DFT results

Crystal  Symmetry  Functional  Volume [Å³ per atom]  measured
Eu3S4  I-43d, no. 220  optB86b-vdW  21.9  volume = 20.52 Å³/atom (diffraction)
CaAl2Si2O7(OH)2·H2O  Cmcm  rVV10  9.1  volume = 8.88 Å³/atom (295 K, diffraction)
CsCl-type TlBr  -  r²SCAN+D3  31.1  volume = 31.52 Å³/atom (diffraction)
orthorhombic LaFeO3  Pnma  HSE  12.1  volume = 12.14 Å³/atom (275 K, diffraction)
chalcopyrite AgAlSe2  -  r²SCAN+D3  24.2  volume = 23.83 Å³/atom (diffraction)
alpha-SnSe  Pnma  r²SCAN  28.2  SnSe (Fm-3m): volume = 27.27 Å³/atom (diffraction)
AlB2-type CrB2  P6/mmm  GGA-PBE  7.7  volume = 7.82 Å³/atom (diffraction)
Fe2As  P4/nmm, no. 129  PBE0  14.3  volume = 13.10 Å³/atom (diffraction)
stibnite Sb2S3  Pnma  PET-OMATPES (a learned potential that was trained on r²SCAN), at its own relaxed structure and not DFT's  25.8  volume = 24.38 Å³/atom (293 K, diffraction)
jeppeite (K2Ti6O13)  -  rev-vdW-DF2  12.8  volume = 12.73 Å³/atom (diffraction)
ThCr2Si2-type BaPd2As2  I4/mmm  GGA-PBEsol  20.5  -
L12 ScAl3  -  r²SCAN  17.0  -